{"compound": "ZrTiGeS₆", "space_group": "P3m1", "method": "HSE06+D3(BJ)", "remark": "without LO-TO splitting", "top optical phonon [cm⁻¹]": 416}
{"compound": "lead diselenide", "space_group": "I4/mcm", "system": "ε = +1.5% along [100], all other strain components zero", "method": "GFN1-xTB (tight binding)", "remark": "without LO-TO splitting", "top optical phonon [cm⁻¹]": 297}
{"compound": "CsK₄CuO₂Se", "space_group": "P4/mmm", "system": "under uniaxial strain of -1.5% in the [001] direction", "method": "r2SCAN meta-GGA", "remark": "without LO-TO splitting", "top optical phonon [cm⁻¹]": 651}
{"compound": "wolframite nickel(II) tungstate", "system": "under biaxial strain of -2% in the (001) plane", "method": "DFT (PBEsol)", "remark": "not the ground state; without LO-TO splitting", "top optical phonon [cm⁻¹]": 843, "expt.": "unstrained NiWO4 (monoclinic wolframite, P2/c): highest zone-centre phonon 892 cm⁻¹ (single crystal, 300 K, polarized Raman scattering)"}